At the r2SCANh level, Ca7CuZn8O16 (P1) shows a mass density of 5.00 g/cm3.
At the r²SCAN level, Mg2B3 (R-3m) shows a mass density of 2.51 g/cm3, an energy relative to the most stable decomposition products of 3 meV per atom, a cohesive energy of the solid of 4.56 eV per atom and an electronic DOS g(EF) of 0.23 per eV per atom.
At the r²SCAN level, Hf9Mo4Ge (P63/mmc) shows a magnetic moment of 0.0 Bohr magnetons per atom.
At the r²SCAN level, BaFe2B2 (I4/mmm) (remark: the magnetic order is undecided) shows a magnetic moment of 0.0 Bohr magnetons per atom.
At the r2SCAN+rVV10 level, PbS2 (P-3m1) shows an E_form of -0.1 eV per atom.
According to r2SCAN+rVV10, ThNF (R-3m) has a calculated bandgap energy of 2.5 eV. Experiment gives it a band gap of 3.0 eV (approximate experimental value).
According to r²SCAN, Pd2AuHg (P4/mmm) has a magnetic moment of 0.0 Bohr magnetons per atom.
According to RPA, on RPBE's structures, the (001) surface of Ruddlesden-Popper Sr2TiO4 (I4/mmm) (sites: 1) has a CO adsorption energy E_ads calculated within the random-phase approximation (RPA) of 0.05 eV.
According to r²SCAN, Sc3Zr4CuSi5AsS5 (Cmcm) has a mean atomic volume of 17 Å³/atom.
At the the study of doping limits (r2SCAN, against HSE06's band edges) level, La3InS6 (P21212) shows an n-type Fermi-level pinning position below the conduction band edge of -0.38 eV and a p-type Fermi-level pinning energy above the valence-band maximum of 0.38 eV.
At the HSE level, BaCuSi2O6 (Pc) (remark: the magnetic order is undecided) shows a largest atomic magnetic moment of 0.74 μB, a saturation magnetization of 0.00 T and an energy of the lowest non-ferromagnetic order relative to the ferromagnetic state of -2.9 meV per magnetic atom.
At the r2SCAN+rVV10 level, Ba2CaB2N4(110) (C2/m) (remark: may be polar) shows a surface energy of 0.9 J/m².
At the HSE level, CsRbTa4O10F2 (I-4m2) shows a calculated bandgap energy of 5.2 eV.
At the r2SCAN+rVV10 level, Ge3Si (P3m1) shows an E_form of 0.0 eV per atom.
According to r²SCAN, Co7NiSi16 (Fm-3m) has a mass density of 5.08 g/cm3, an energy relative to the most stable decomposition products of -1 meV per atom, a cohesive energy of the solid of 5.10 eV per atom and an electronic DOS g(EF) of 0.31 per eV per atom.
At the r2SCAN+rVV10 level, Ti9Cd2Tl2Al2C5 (R3m) shows a mass density of 6.60 g/cm3, an energy relative to the most stable decomposition products of 29 meV per atom, a cohesive energy of the solid of 5.57 eV per atom and an electronic DOS g(EF) of 0.32 per eV per atom.
According to r2SCAN+rVV10, AgHgCd2InTeS4 (C2221) has a calculated minimum direct band gap of 0.57 eV.
According to r²SCAN, BiSc3(BO3)4 (C2/c) has a magnetic moment of 0.0 Bohr magnetons per atom.
According to HSE, Ag2HgGeS4 (Pc) has an E_form of -0.3 eV per atom.
According to r2SCAN+rVV10, RbSbS2 (C2/c) has a mass density of 3.56 g/cm3 and a cohesive energy of the solid of 3.30 eV per atom.
At the r²SCAN level, TiB2O5 (P21/c) shows an E_form of -2.8 eV per atom.
At the GGA-PBEsol level, KMo4O6(110) (P4/mbm) shows an E_vac − EF of 2.6 eV.
At the r²SCAN level, Ba2(O2)3 (C2/m) shows a mean atomic volume of 16 Å³/atom.
According to r²SCAN, Fe2AlB2 (Cmmm) has a largest atomic magnetic moment of 1.56 μB, a saturation magnetization of 0.77 T, an abs((N_↑ − N_↓)/(N_↑ + N_↓)) at EF of 77 % and an energy of the lowest non-ferromagnetic order relative to the ferromagnetic state of 15 meV per magnetic atom. Experiment gives Fe2AlB2 (Cmmm) an ordered moment of 1.19 μB (powder, for Fe, 2 K, saturation magnetization per Fe atom) and a net moment of 0.48 μB/atom (at 2 K, by magnetometry, on a single crystal).